Task: estimate the LDA result for tetragonal MoN (molybdenum mononitride) in No. 139.
Answer: average volume per atom 11.2 A^3/atom
In the lab, MoN (P63mc) shows a volume of 10.01 Å³/atom (diffraction).